Re₃Nd₂Si₅ (space group P4/mnc, No. 128) by r2SCAN (remark: 4f levels left out) -> computed band-gap energy 0.00 eV
Sr₂TeF₂ (space group I4/mmm, No. 139), start: r²SCAN by GW (G0W0 from r2SCAN) -> computed band-gap energy 4.21 eV
Se-doped Al₃₄Ga₁₄N₄₈ by VASP (PBEsol, Makov-Payne) -> depth of the (+/−) charge transition level -0.587 eV, U (correlation energy) 1.27 eV, Franck-Condon ionization energy 0.0774 eV
LuRh (space group Pm-3m) by r2SCAN+rVV10 -> formation energy per atom -1.02 eV per atom
10 µm of 4H-GeSi3C4, doped to 1e16 cm⁻³ by PBEsol -> formation enthalpy from the binaries 97.3 meV atom⁻¹
Nb₆HfMg₂O₁₁ (space group P3̄m1, No. 164), (011̄1) facet by r2SCAN -> E_surf 1.93 J m⁻²
BaIn2SiSe6 (space group I422) by r2SCAN+rVV10 -> calculated density 4.70 g/cm³, E_hull (compound itself excluded from the hull) 57 meV atom⁻¹, cohesive energy E_c 3.83 eV per atom
BaNaH₃ (space group Pnma, No. 62), element: H, temperature: 600, vacancies: 2 by PET-MAD corrected by r2SCAN, by classical dynamics -> log₁₀ D_tr of H (or upper bound) at 600 K for a vacancy fraction of 2% on its sublattice (classical MD, DFT-corrected potential) -5.31 cm²/s, base-10 logarithm of the partial ionic conductivity of hydrogen at 600 K with 2% of H sites unoccupied (value or upper bound) -0.17 log₁₀ of S/cm
CuI–CuBr mixed crystal with 35% CuBr and Li impurities at a density of 10^17.5 cm⁻³ (growth conditions: 250 °C, anion share 1) by HSE (33% exact exchange) with PBEsol spin-orbit shift -> acceptor level E_A 0.181 eV
Si: the Si(001) surface with 2 F added, structure c254ed by our DFT code (PBEsol) -> energy referenced to the starting point -0.19 eV
TiO₂ (space group P4₂/nmc, No. 137) by r2SCAN+rVV10, averaged at 300 K -> average hole effective mass 1.70 mₑ; vs experiment: TiO2 (anatase, I41/amd): hole mass = 0.8 m_e
TaSr₅KO₈ (space group Immm, No. 71), ion: Mn4+ by a hybrid's calculation of manganese's light (HSE06 ΔSCF on r2SCAN+U's structure, scaled to measurement) -> Mn⁴⁺ ²E emission energy 1.93 eV
La5Si3 (space group I4/mcm), (112) surface by PBE -> E_vac − E_F 2.53 eV
MnC₂N₂ (space group C2/m, No. 12) by r2SCAN+rVV10 -> volume 14.3 Å3/atom
Zr₆BeCl₁₂ (space group R3̄, No. 148) by r2SCAN+rVV10 -> formation energy per atom -1.96 eV per atom
Cr₂CuO₇ (space group C2/c, No. 15) by r2SCAN+U -> computed smallest direct gap 1.23 eV